DFT results

| Formula | Symmetry | Case | measured | Theory | Remark | Result |
|---|---|---|---|---|---|---|
| Sc4As3S | Cmmm | - | - | HISS+SOC | - | average DOS within approximately ±0.2 eV of the Fermi level 0.184 states/eV per atom |
| Nb₄C₂SeSTe₂ | No. 8 | - | - | HSE06+D3(BJ) | - | average DOS within approximately ±0.2 eV of the Fermi level 0.101 states/eV per atom |
| Pd₃Al | No. 139 | - | - | DFT-r2SCAN | - | average DOS within approximately ±0.2 eV of the Fermi level 0.413 states/eV per atom; average band velocity magnitude at EF 5.998 10⁵ m/s; free-carrier plasma energy averaged over all directions 5.764 eV; ωp (basal plane) 5.299 eV; ħω_p,c 6.597 eV; orientation-averaged ρλ product 10.70 10⁻¹⁶ Ω m² |
| CaYPt₄Zn₂ | No. 187 | - | - | HSE12s | - | average DOS within approximately ±0.2 eV of the Fermi level 0.338 states/eV per atom |
| TiNbAl | No. 194 | - | - | DFT-HSE06 | - | average DOS within approximately ±0.2 eV of the Fermi level 0.287 states/eV per atom; polycrystalline shear modulus in the Voigt-Reuss-Hill approximation 88.64 GPa; Hill-averaged Young's modulus 222.5 GPa; single-crystal elastic constant C11 285.2 GPa; single-crystal elastic constant C12 103.0 GPa; single-crystal elastic constant C13 72.57 GPa |
| MoPt₃ | No. 59 | ε_biax = +0.8% in the (100) plane | - | DFT-r2SCAN | - | average DOS within approximately ±0.2 eV of the Fermi level 0.677 states/eV per atom; strain-induced change in total energy 3.131 meV/atom; direction-averaged in-plane stress σip (positive for tension) 3.936 GPa |
| Cu3Au-type TiIr₃ | - | - | - | BEEF-vdW | - | average DOS within approximately ±0.2 eV of the Fermi level 0.739 states/eV per atom; average band velocity magnitude at EF 4.530 10⁵ m/s |
| PdCoO₂ delafossite | - | [1-100] axis strained by +1.5%, remaining dimensions unchanged | - | DFT-PBEsol | - | average DOS within approximately ±0.2 eV of the Fermi level 0.171 states/eV per atom; average band velocity magnitude at EF 5.031 10⁵ m/s; strain-induced change in total energy 2.301 meV/atom; σ (uniaxial, tension positive) 4.811 GPa |
| TiAuAl | I4mm | - | - | DFT (LDA) | - | average DOS within approximately ±0.2 eV of the Fermi level 0.562 states/eV per atom; average band velocity magnitude at EF 3.853 10⁵ m/s |
| ScSbTe | No. 129 | - | - | WC | - | average DOS within approximately ±0.2 eV of the Fermi level 0.515 states/eV per atom |
| W2Co3Al | Cmmm | -3.6% biaxial strain in the (001) plane | - | TM | - | average DOS within approximately ±0.2 eV of the Fermi level 0.940 states/eV per atom |
| AgGaSn2 | P4/mmm | - | - | DFT-PBEsol | - | average DOS within approximately ±0.2 eV of the Fermi level 0.369 states/eV per atom |
| AgHg2Cu3 | P-3m1 | - | - | r²SCAN+SOC | - | average DOS within approximately ±0.2 eV of the Fermi level 0.280 states/eV per atom |
| HfTi₂ | No. 187 | - | - | vdW-DF3-opt1 | - | average DOS within approximately ±0.2 eV of the Fermi level 1.121 states/eV per atom; average band velocity magnitude at EF 2.488 10⁵ m/s |
| τ-MnAl | - | - | MnAl (τ, P4/mmm): ordered moment 1.94 μB (for Mn) | rSCAN | - | average DOS within approximately ±0.2 eV of the Fermi level 0.507 states/eV per atom; average band velocity magnitude at EF 5.305 10⁵ m/s; spin polarisation near the Fermi level -45.01 %; largest atomic spin magnetic moment 2.713 μ_B |
| BaYPt₂ | No. 38 | - | - | r²SCAN+rVV10 | - | average DOS within approximately ±0.2 eV of the Fermi level 0.453 states/eV per atom; average band velocity magnitude at EF 4.934 10⁵ m/s |
| Sn3SiGe4 | Cm | at 1.5 GPa | - | SCAN | - | average DOS within approximately ±0.2 eV of the Fermi level 0.085 states/eV per atom |
| Mo₅Sn | No. 65 | lattice fixed to that of Ta₅Sn | - | DFT-r2SCAN | - | average DOS within approximately ±0.2 eV of the Fermi level 1.019 states/eV per atom; free-carrier plasma energy averaged over all directions 3.846 eV; orientation-averaged ρλ product 10.98 10⁻¹⁶ Ω m² |
| Ta2Al3In | Fmmm | - | - | OFR2 | - | average DOS within approximately ±0.2 eV of the Fermi level 0.585 states/eV per atom |
| SrMn₂As₂ | No. 164 | - | SrMn2As2 (trigonal CaAl2Si2-type, P-3m1): ordered moment 3.6 μB (for Mn, neutron diffraction) | MS0 | not the ground state; doubtful: it relaxed to a cell whose proportions differ from the given one's by over 8% | average DOS within approximately ±0.2 eV of the Fermi level 0.272 states/eV per atom; spin polarisation near the Fermi level -52.89 %; largest atomic spin magnetic moment 4.401 μ_B |
| Pd₅SnSe₂ | No. 139 | ε_biax = -3% in the (001) plane | - | optB88-vdW | - | average DOS within approximately ±0.2 eV of the Fermi level 0.344 states/eV per atom |
| Ru₂Co | No. 189 | - | - | DFT-PBEsol | - | average DOS within approximately ±0.2 eV of the Fermi level 1.177 states/eV per atom; free-carrier plasma energy averaged over all directions 4.610 eV; ħω_p,c 5.415 eV; orientation-averaged ρλ product 8.252 10⁻¹⁶ Ω m²; ρλ figure of merit for basal-plane transport 10.32 10⁻¹⁶ Ω m²; ρλ along the c-axis 5.888 10⁻¹⁶ Ω m² |
| AuCu2Al | Pmmm | on the lattice of AuCu2Zn | - | MN15-L | - | average DOS within approximately ±0.2 eV of the Fermi level 0.274 states/eV per atom; average band velocity magnitude at EF 10.47 10⁵ m/s |
| BaCaCuGa | No. 160 | - | - | DFT-HSE06 | - | average DOS within approximately ±0.2 eV of the Fermi level 0.586 states/eV per atom; average band velocity magnitude at EF 3.756 10⁵ m/s |